First-principles data

Q: What does GW (G0W0 from PBE) give for Y₂ScInN₄ (#10) (-2.4% biaxial strain in the (001) plane)?
A: The calculated direct band gap is 1.294 eV.

Q: What does PBE0@PBE give for Li₂CaSiO₄ (lithium calcium orthosilicate) (#152) (on the lattice of Li2SrSiO4)?
A: The calculated direct band gap is 7.428 eV.

Q: What does optB88-vdW give for NbSbCl (#156)?
A: The mean atomic volume is 22.8 Å³ per atom.

Task: estimate the optB88-vdW result for TiWO₅ (#6) (+2% biaxial strain in the (001) plane).
Answer: hole effective mass (harmonic mean over directions) 1.978 m_0

Q: What does GLLB-SC give for Li2Te (Fm-3m) (at 4 GPa)?
A: The calculated direct band gap is 5.498 eV.

Task: estimate the mBJ result for Mg₂SSe (#156) (at 6 GPa).
Answer: calculated direct band gap 4.641 eV

Task: estimate the r²SCAN result for ThBi (#221) (on the lattice of ThSb).
Answer: electronic DOS in a window of about ±0.2 eV centered on the Fermi energy 0.946 states/eV per atom and mean Fermi velocity ⟨v_F⟩ 4.174 10⁵ m/s

Q: What does rev-vdW-DF2 give for ScB₃N₄ (#187)?
A: The formation energy per atom is 0.11 eV per atom.

Q: What does GGA-PBE give for K5RbS6 (Amm2)?
A: The density is 2.034 g/cc, the ⟨d_NN⟩ is 2.685 Å, the unit cell dimension a is 5.991 Å, the unit cell dimension b is 14.98 Å, the c-axis lattice parameter is 8.609 Å and the average distance from the Rb site to its 2 nearest neighbors is 3.339 Å.

Q: What does r2SCAN+rVV10 give for MnSb₂F₁₂ (#2)?
A: The unit cell dimension a is 4.957 Å, the unit cell dimension b is 5.469 Å, the c-axis lattice parameter is 8.496 Å, the density is 4.457 g/cc and the ⟨d_NN⟩ is 1.912 Å.
Measurements on it find a = 5.173, b = 5.549, c = 8.882 Å (single crystal, single-crystal X-ray diffraction, on the paper's own axes).

Task: estimate the GLLB-SC result for Ba₃AsPO₈ (#160).
Answer: calculated band-gap energy 7.67 eV

Q: What does GGA-PBEsol give for BaZrO₂Se (#123) (at 10 GPa)?
A: The softest optical mode frequency at q = 0 (negative if unstable) is -132.3 cm-1.

Q: What does r²SCAN give for NiZnNBr (#160) (remark: not the ground state)?
A: The highest spin moment of any atom is 1.477 μ_B.

Task: estimate the GGA-PBE result for GaTaC₂ (#186).
Answer: hole effective mass (harmonic mean over directions) 3.146 m_0, G_VRH 61.66 GPa, isotropic Young's modulus in the Voigt–Reuss–Hill (VRH) scheme 163.4 GPa, C11 274.4 GPa and C12 129.3 GPa

Task: estimate the GGA-PBEsol result for RbTlO (P4/nmm) (remark: without LO-TO splitting).
Answer: highest-frequency Γ mode without LO–TO splitting 542 cm-1

Task: estimate the GGA-PBEsol result for TiRu2NiSi4 (Pm).
Answer: mean atomic volume 13.5 Å³ per atom

Q: What does GFN1-xTB (tight binding) give for In₄P₃As (#121)?
A: The bulk modulus B is 64 GPa.

Q: What does r²SCAN give for 6R-CaSi2 (R-3m)?
A: The mean atomic volume is 21.9 Å³ per atom.
In experiments on CaSi2 (P-3m1), the volume is 22.25 Å³/atom (diffraction).

Task: estimate the GGA-PBE result for layered lithium cobaltate.
Answer: unit cell dimension a 2.849 Å, c-axis lattice parameter 14.03 Å, density 4.943 g/cc, ⟨d_NN⟩ 1.978 Å and minimum nearest-neighbour distance for Co 1.934 Å
Measurements on it find a = 2.819, c = 14.069 Å (α-NaFeO2 type) and a density of 5.05 g/cm³ (layered rhombohedral).

Task: estimate the PBE+U result for KCrSnO₄ (#9).
Answer: unit cell dimension a 5.938 Å, unit cell dimension b 9.367 Å, c-axis lattice parameter 9.240 Å and lattice parameter β (conventional cell) 92.90 °

Task: estimate the GGA-PBEsol result for MoCoNiSi₆ (#107).
Answer: electronic DOS in a window of about ±0.2 eV centered on the Fermi energy 0.320 states/eV per atom

Task: estimate the bond-order (force field) result for Cd₄SeTe₃ (#156) (+2% biaxial strain in the (0001) plane, other dimensions held) (remark: without LO-TO splitting).
Answer: highest-frequency Γ mode without LO–TO splitting 199 cm-1

Q: What does HSE06 give for Ba₃In₂O₆ (#139) (-2.4% uniaxial strain along [001])?
A: The calculated band-gap energy is 2.23 eV.
Measurements on unstrained Ba3In2O6 (tetragonal, I4/mmm) find a band gap of 2.8 eV (powder).

Task: estimate the r2SCAN+D3(BJ) result for TeSe3 (P4/mmm) (+1.6% uniaxial strain along [001]) (remark: doubtful).
Answer: mean Fermi velocity ⟨v_F⟩ 12.33 10⁵ m/s and E_strained − E_unstrained 1.193 meV atom⁻¹

Q: What does PBE+D3(BJ) give for SnCdO₂ (#99)?
A: The calculated direct band gap is 1.093 eV.

Q: What does PBE+D3(BJ) give for BiSbSe₂Te (#160)?
A: The density is 7.094 g/cc, the ⟨d_NN⟩ is 2.939 Å, the unit cell dimension a is 4.163 Å, the c-axis lattice parameter is 28.83 Å and the average distance from the Bi site to its 6 nearest neighbors is 3.054 Å.
When it is measured, a = 4.16, c = 29.41 Å (powder XRD of crushed crystals).

Task: estimate the GGA-PBE result for TiSe₂O₆ (#14).
Answer: unit cell dimension a 4.894 Å, unit cell dimension b 8.471 Å, c-axis lattice parameter 7.119 Å, density 3.683 g/cc, ⟨d_NN⟩ 1.746 Å and lattice parameter β (conventional cell) 112.7 °
Measurements on it find a = 4.741, b = 8.255, c = 6.755 Å (crystal structure determination, on the paper's own axes).

Task: estimate the SevenNet-l3i5+D3(BJ) (machine-learned potential) result for Sc₂TiGeO₇ (#36) (remark: without LO-TO splitting).
Answer: highest-frequency Γ mode without LO–TO splitting 874 cm-1

Q: What does PET-MAD-S 1.6 (machine-learned potential) give for PtSi (platinum monosilicide) (#225) (at 12 GPa)?
A: The enthalpy relative to the Pnma phase is 424.6 meV atom⁻¹.

Q: What does PET-OMat-S (machine-learned potential) give for Tl₂CrMnCl₆ (#123) (-2% uniaxial strain along [100])?
A: The mean atomic volume is 25.2 Å³ per atom.

Q: What does r²SCAN give for Ge₄Si₅C₅ (#8) (-1.2% uniaxial strain along [100])?
A: The unit cell dimension a is 15.19 Å, the unit cell dimension b is 3.316 Å, the c-axis lattice parameter is 8.088 Å, the density is 4.281 g/cc, the ⟨d_NN⟩ is 1.914 Å and the shortest bond length from Si to its first coordination sphere is 1.917 Å.

Task: estimate the WC result for PbZn₂Ge₂ (#139).
Answer: electronic DOS in a window of about ±0.2 eV centered on the Fermi energy 0.305 states/eV per atom